C38H36 (P-1): theory against experiment

Volume: experiment: 9.43 Å³/atom (90 K, diffraction) | calculated: r2SCAN+rVV10 9 Å³/atom